Simulation summary

Ni2AuInBi [P3m1] by DFT (PBEsol) → unit cell dimension a 4.361 angstrom, c-axis length 5.388 angstrom, theoretical density 11.94 g/cm³, mean nearest-neighbor separation 2.618 angstrom
zinc-blende InP, -3% biaxial strain in the (001) plane by DFT (PBE) → theoretical density 4.728 g/cm³, mean nearest-neighbor separation 2.555 angstrom, min. P–1NN distance 2.555 angstrom, maximum first-shell bond length around phosphorus 2.555 angstrom, out-of-plane strain normal to (001) 3.107 % [lab value: unstrained InP (F-43m): density 4.787 g/cm³ (300 K)]
wolframite-type InVO4 by DFT (PBEsol) → cell volume per atom 11 Å^3/atom [lab value: InVO4 (Cmcm): volume 13.53 Å³/atom (diffraction)]
SnSSe [Cm], +2% biaxial strain in the (001) plane by r2SCAN+D3(BJ) → hole effective mass (harmonic mean over directions) 0.471 mₑ, total energy per atom referenced to zero strain 4.150 meV atom⁻¹, mean biaxial stress (tension positive) 1.314 GPa
ordered InSe0.125S0.875 [P3m1], at 0.5 GPa by PBE+D3(BJ) → cell volume per atom 26 Å^3/atom
ordered Si0.5Ge0.5 [P3m1], -0.75% biaxial strain in the (0001) plane by DFT (PBEsol) → unit cell dimension a 3.903 angstrom, c-axis length 9.640 angstrom, theoretical density 3.945 g/cm³, mean nearest-neighbor separation 2.378 angstrom, min. Si–1NN distance 2.345 angstrom, maximum first-shell bond length around silicon 2.404 angstrom
MgZn2O3 [Cm], +1.6% biaxial strain in the (001) plane by DFT-LDA → cell volume per atom 12 Å^3/atom
CuInO2 [P4mm] by PBE+D3(BJ) → density of states N(E) averaged over approximately EF ± 0.2 eV 0.300 states/eV per atom, mean carrier speed at the Fermi energy 5.617 10⁵ m/s
PtMnO2 [P4/mmm], on the lattice of PdMnO2 by DFT (PBE) → net magnetization 0.0 Bohr magnetons per atom
ordered Sn0.5Ge0.5O2 [Cmmm], -0.75% uniaxial strain along [010] by DFT (PBE) (remark: doubtful) → ε(0) 14
AuBiH4 [Cmmm] by r2SCAN+D3(BJ) → density of states N(E) averaged over approximately EF ± 0.2 eV 0.217 states/eV per atom
alpha-MnTe, +0.8% biaxial strain in the (0001) plane by DFT-LDA → net magnetization 0.0 Bohr magnetons per atom
Al2CS [R3m] by GW (G0W0 from PBEsol) → calculated energy band gap 1.6 eV
Ga3AlSbAs3 [Pm] by DFT-LDA (remark: doubtful: it includes the strain energy of another functional's geometry) → ΔEf -0.3 eV/atom
TaTi2NbSi8 [Amm2] by PET-OMAD-S (machine-learned potential) → K0 146 GPa
YGaN2 [Pmc2_1] by PET-OMAD-S+D3(BJ) (machine-learned potential) → ΔEf -1.1 eV/atom
Cs2Al2SO3 [R-3m] by GLLB-SC → hole effective mass (harmonic mean over directions) 2.329 mₑ
Ga [I-43d] by WC → density of states N(E) averaged over approximately EF ± 0.2 eV 0.425 states/eV per atom
Ge3Si11 [Imm2], at 6 GPa by r2SCAN+rVV10 → calculated min. direct gap 0.526 eV
Cd3Pr [R-3m] by DFT (PBE) (remark: doubtful) → density of states N(E) averaged over approximately EF ± 0.4 eV 1.357 states/eV per atom
body-centered cubic Au by WC (remark: doubtful) → density of states N(E) averaged over approximately EF ± 0.2 eV 0.290 states/eV per atom
Ti3C2 MXene [P63/mmc] by PET-MAD-S 1.6 (machine-learned potential) → cell volume per atom 12 Å^3/atom
SnBiSbTe4, 2D sheet, +1.5% biaxial strain in its plane by PW91 → calculated min. direct gap 0.864 eV
ordered In1.5Ga0.5O3 [R3], +0.75% biaxial strain in the (0001) plane by DFT (PBEsol) → cell volume per atom 12 Å^3/atom
hexagonal LiI by DFT (PBE) (remark: without LO-TO splitting) → highest phonon wavenumber at q = 0 (without LO–TO splitting) 306 cm-1 [lab value: LiI (Fm-3m): highest zone-centre phonon 144 cm⁻¹ (film, far-infrared transmission)]
akimotoite (MgSiO3) [R-3] by WC (remark: doubtful) → hole effective mass (harmonic mean over directions) 2.192 mₑ
pyrite-type RuS2, at 6 GPa by GW (G0W0 from PBEsol) → calculated min. direct gap 0.907 eV [lab value: RuS2 (Pa-3) at ambient pressure: smallest direct gap 1.85 eV]
MgCdPI [P3m1], +0.5% biaxial strain in the (0001) plane by r2SCAN+D3(BJ) → total energy per atom referenced to zero strain 0.487 meV atom⁻¹, mean biaxial stress (tension positive) 0.521 GPa
rhombohedral BaTiO3, -3.6% uniaxial strain along [1-100], other dimensions held by SevenNet-l3i5 (machine-learned potential) → total energy per atom referenced to zero strain 13.04 meV atom⁻¹, longitudinal stress in uniaxial tension (+) or compression (−) -9.022 GPa
Ga2Al2PAs3 [Cm], +2% uniaxial strain along [100], other dimensions held by MACE-MPA-0 (machine-learned potential) → total energy per atom referenced to zero strain 4.007 meV atom⁻¹, longitudinal stress in uniaxial tension (+) or compression (−) 2.765 GPa
Al7PAs6 [Imm2], +1% biaxial strain in the (001) plane, other dimensions held by GFN1-xTB (tight binding) → total energy per atom referenced to zero strain 1.906 meV atom⁻¹, mean biaxial stress (tension positive) 1.380 GPa
Zn4SnGeSi2N8 [P1] by DFT (PBE) → calculated energy band gap 1.8 eV